{"compound": "Al4RbCs3Cl16", "space_group": "P-4", "method": "r²SCAN", "magnetization M [Bohr magnetons per atom]": 0.00}
{"compound": "GaNiFe2", "space_group": "Imma", "method": "GGA-PBE", "magnetization M [Bohr magnetons per atom]": 1.21, "measured": "GaNiFe2 (inverse Heusler, Hg2CuTi type, F-43m): saturation moment per atom 1.222 μB (SQUID magnetometry)"}
{"compound": "CuY3SiS7", "space_group": "P63", "method": "r²SCANh", "magnetization M [Bohr magnetons per atom]": 0.00}
{"compound": "γ-titanium monohydride", "space_group": "P42/mmc", "method": "GGA-PBE", "magnetization M [Bohr magnetons per atom]": 0.00}
{"compound": "FeO(OH)·H2O", "space_group": "Cm", "method": "r²SCAN+U+rVV10", "magnetization M [Bohr magnetons per atom]": 0.00}
{"compound": "ZnBa2As2", "space_group": "Ibam", "method": "r²SCAN+rVV10", "magnetization M [Bohr magnetons per atom]": 0.00}
{"compound": "Ga4Zn2Cu2Nd", "space_group": "P4/mmm", "method": "r²SCAN", "remark": "4f moments left out", "magnetization M [Bohr magnetons per atom]": 0.00}
{"compound": "Co3PrB2", "space_group": "P6/mmm", "method": "GGA-PBE", "remark": "4f moments left out", "magnetization M [Bohr magnetons per atom]": 0.00}
{"compound": "VFeRu2", "space_group": "Fm-3m", "method": "r²SCAN", "magnetization M [Bohr magnetons per atom]": 1.17}
{"compound": "NiCeB4", "space_group": "Cmmm", "method": "r²SCAN", "remark": "the magnetic order is undecided", "magnetization M [Bohr magnetons per atom]": 0.10}
{"compound": "Fe4Ba4O9", "space_group": "P2/m", "method": "r²SCAN+U", "magnetization M [Bohr magnetons per atom]": 0.00}
{"compound": "Co4NaF10", "space_group": "C2/c", "method": "r²SCAN+U", "magnetization M [Bohr magnetons per atom]": 0.47}
{"compound": "Co3Li2F8", "space_group": "P4332", "method": "r²SCAN+U", "remark": "the magnetic order is undecided", "magnetization M [Bohr magnetons per atom]": 0.69}
{"compound": "Ac2TeI2", "space_group": "R-3m", "method": "GGA-PBE", "magnetization M [Bohr magnetons per atom]": 0.00}
{"compound": "Ta6U2N7", "space_group": "Fm-3m", "method": "r²SCAN", "magnetization M [Bohr magnetons per atom]": 0.00}
{"compound": "HfZr2Ir3Sb3", "space_group": "Imm2", "method": "r²SCAN", "magnetization M [Bohr magnetons per atom]": 0.00}